Computed values

r2SCAN predicts that ordered Sn₀.₂₅Si₀.₇₅ in Cmcm (biaxially strained by -1.5% in the (100) plane) has a density of states within about 0.2 eV of the Fermi level of 0.136 states/eV per atom and a mean in-plane stress, positive in tension of -1.963 GPa.

MEAM (force field) gives Pt₇Ni intermetallic in Fm-3m (biaxially strained by -1% in the (001) plane) (remark: without LO-TO splitting) a highest zone-center phonon frequency of 210 cm-1.

BLYP predicts that Cs₂KInCl₆ (cesium potassium indium chloride) in R-3 has a mean electron effective mass of 0.67 m_e.

r2SCAN+D3(BJ) gives Ag₂RhO₂F in P-3m1 (remark: doubtful) a hole mass (harmonic mean over directions) of 0.896 m_e.

SOGGA predicts that Cd₂SrAs₂ (cadmium strontium arsenide) in P-3m1 has a formation energy of -0.58 eV/atom.

PBEsol gives Ni₂B (nickel boride) in P6₃/mmc a volume of 9.0 Å³/atom. When Ni2B (I4/mcm) is measured, the volume is 8.82 Å³/atom (diffraction).

HSE06 gives Ba₂N₂F in C2/c a bulk modulus of 34 GPa.

PBEsol gives Pd4InGaAl4 in C2/m a density of states within about 0.4 eV of the Fermi level of 0.258 states/eV per atom, a shear modulus (Hill average) of 58.53 GPa, a Young's modulus (Hill average) of 153.3 GPa, a highest zone-centre vibration of the computed cell of 333.6 cm⁻¹, an energy of mixing from Pd2GaAl2 and Pd2InAl2 in the P-3m1 structure of 3.796 meV/atom and a Poisson's ratio (Hill average) of 0.309.

SCAN predicts that HfAu intermetallic in P4/mmm has a density of states within about 0.2 eV of the Fermi level of 0.882 states/eV per atom, a mean Fermi velocity of 5.848 10⁵ m/s, a Drude plasma energy (mean over directions) of 7.096 eV, a Drude plasma energy (in the basal plane) of 7.456 eV, a Drude plasma energy (along c) of 6.317 eV and a resistivity times mean free path, ρλ (mean over directions) of 6.619 10⁻¹⁶ Ω m².

mBEEF gives BSeF in Amm2 a hole mass (harmonic mean over directions) of 0.835 m_e.

r2SCAN+D3(BJ)-ATM gives ZrZnGa intermetallic in C2/m (lattice fixed to that of ZrAuGa) a density of states within about 0.2 eV of the Fermi level of 0.336 states/eV per atom.

HSE06 predicts that YGaO₂S in P4mm has a lowest optical phonon at the zone centre (negative if imaginary) of 163.1 cm⁻¹.

r2SCAN+SOC gives ordered Cs₀.₅Rb₀.₅LiZnS₂ in C2 a volume of 22.9 Å³/atom.

r2SCAN predicts that TiSi₃O₈ in Pmmm has a formation energy of -2.92 eV/atom.

PBEsol gives YGe₃ (yttrium germanide) in Cmcm (biaxially strained by +2.4% in the (010) plane) a volume of 20.7 Å³/atom.

HSE03 gives CrB₃ (chromium boride) in R-3m a computed band gap of 0.00 eV.